Simulation summary

Task: estimate the PET-OMAD-S (machine-learned potential) result for PbSiO4 in Cmmm.
Answer: volume 10.8 Å³ per atom

Q: What does vdW-DF3-opt2 give for α-titanium (-2.4% uniaxial strain along [1-100])?
A: The volume is 16.7 Å³ per atom.
Experimentally, unstrained Ti (P63/mmc) has a volume of 17.64 Å³/atom (diffraction).

Task: estimate the GGA-PBEsol result for ZnCd2S3 in Cmc21.
Answer: volume 22.7 Å³ per atom

Task: estimate the optB88-vdW result for C3Si2 in I4_1/amd.
Answer: volume 9.5 Å³ per atom